Calculated properties

1. hexagonal YAlSi (P-62m, no. 189): LDA (remark: doubtful: it includes the strain energy of another functional's geometry) E<sub>form</sub> -0.63 eV per atom
2. monoclinic Y<sub>2</sub>Se<sub>3</sub> (C2/m, no. 12), V<sub>Se</sub><sup>×</sup> center (site 1 of 2), 30-atom supercell: PBEsol (remark: doubtful: the moment doesn't fit the electron count, so bands are partly filled on this k-mesh) total spin moment m<sub>s</sub> of the cell 1.044 μB, maximum spin magnetic moment on a single atom 0.070 μB
3. monoclinic ordered Ta<sub>0.5</sub>Nb<sub>0.5</sub>Ge<sub>2</sub> (C2/m, no. 12): PET-OMat-S (machine-learned potential) Hill-averaged shear modulus G<sub>H</sub> 85.40 GPa, modulus of elasticity (Hill average) 210.7 GPa, ν<sub>H</sub> 0.234, speed of sound (longitudinal, polycrystalline) 5.107 km/s, transverse sound velocity v<sub>t</sub> of the polycrystalline aggregate 3.011 km/s, Debye temperature Θ<sub>D</sub> from the average sound velocity 389.6 K
4. trigonal Rb<sub>3</sub>NaRu<sub>2</sub>O<sub>8</sub> (P-3m1, no. 164), V<sub>O</sub><sup>×</sup> center (2-fold site), 42-atom supercell: DD-r2SCANH theoretical max. energy gap near E<sub>F</sub> 4.042 eV, theoretical HOMO-LUMO gap 4.042 eV, total spin moment m<sub>s</sub> of the cell 12 μB, maximum spin magnetic moment on a single atom 1.360 μB
5. hexagonal Y<sub>3</sub>PdAl<sub>5</sub> (10-10) surface (P-62m, no. 189), 6.0 Å thin film: r2SCAN+SOC γ<sub>surf</sub> 1.53 J/m2
6. rhombohedral K<sub>5</sub>AuBi<sub>2</sub> (R-3m, no. 166), V<sub>K</sub><sup>×</sup> center (next to 6 Bi and 8 K), 32-atom supercell: PBEsol (remark: doubtful: the moment doesn't fit the electron count, so bands are partly filled on this k-mesh) total spin moment m<sub>s</sub> of the cell 0.785 μB, maximum spin magnetic moment on a single atom 0.046 μB
7. tetragonal Sc<sub>4</sub>GeS<sub>3</sub> (100) surface (I4/mmm, no. 139), 13.1 Å thin film: r²SCAN mean nearest-neighbor separation 2.594 Å, z<sub>max</sub> − z<sub>min</sub> of the slab's atomic positions 11.08 Å, minimum atomic pair distance r<sub>min</sub> 2.516 Å
8. tetragonal RuRh<sub>4</sub> (I4/m, no. 87): SevenNet-0 (machine-learned potential) elastic tensor component C<sub>44</sub> 67.56 GPa, ν<sub>H</sub> 0.411, speed of sound (longitudinal, polycrystalline) 5.050 km/s, transverse sound velocity v<sub>t</sub> of the polycrystalline aggregate 1.962 km/s, Debye temperature Θ<sub>D</sub> from the average sound velocity 273.6 K [measured: Rh0.8Ru0.2 (alloy, Fm-3m): Debye temperature 454.7 K (calorimetric, adiabatic calorimetry at 1.4-4.2 K)]
9. HfZr2TiS2O6 (C2): r²SCAN (remark: doubtful) hole effective mass (harmonic mean over directions) 0.970 m_e
10. tetragonal Sc<sub>3</sub>Ir<sub>2</sub>Sn (110) surface (P4/mmm, no. 123), 8.8 Å thin film: HISS+SOC density of states within about 0.2 eV of the Fermi energy 0.493 states/eV per atom
11. hexagonal Zr<sub>3</sub>PtCu<sub>2</sub>Al<sub>3</sub> (10-10) surface (P-62m, no. 189), 5.7 Å thin film: HSE06 (remark: doubtful: it includes the strain energy of another functional's geometry) γ<sub>surf</sub> 2.26 J/m2
12. tetragonal Mg<sub>3</sub>PtPd<sub>2</sub> (P4/mmm, no. 123): PBEsol density of states within about 0.4 eV of the Fermi energy 0.256 states/eV per atom
13. NaCdVO4 (Cmcm), Cl substituting for O (2-fold site), 1 in 16: PBEsol substitution energy 2.65 eV
14. trigonal Ca<sub>2</sub>IrZn<sub>6</sub> (10-10) surface (P-3m1, no. 164), 9.6 Å thin film: r²SCAN (remark: doubtful) density of states within about 0.2 eV of the Fermi energy 0.412 states/eV per atom
15. tetragonal ordered Sr<sub>0.5</sub>Ca<sub>0.5</sub>O (P4/mmm, no. 123), N<sub>O</sub> center (next to 2 Ca and 4 Sr), sublattice concentration 1/16: HSE06 total spin moment m<sub>s</sub> of the cell 1 μB, maximum spin magnetic moment on a single atom 0.850 μB
16. cubic Sc<sub>2</sub>RuNi (110) surface (Fm-3m, no. 225), 4.4 Å thin film: HSE06 (remark: doubtful: it includes the strain energy of another functional's geometry) γ<sub>surf</sub> 1.71 J/m2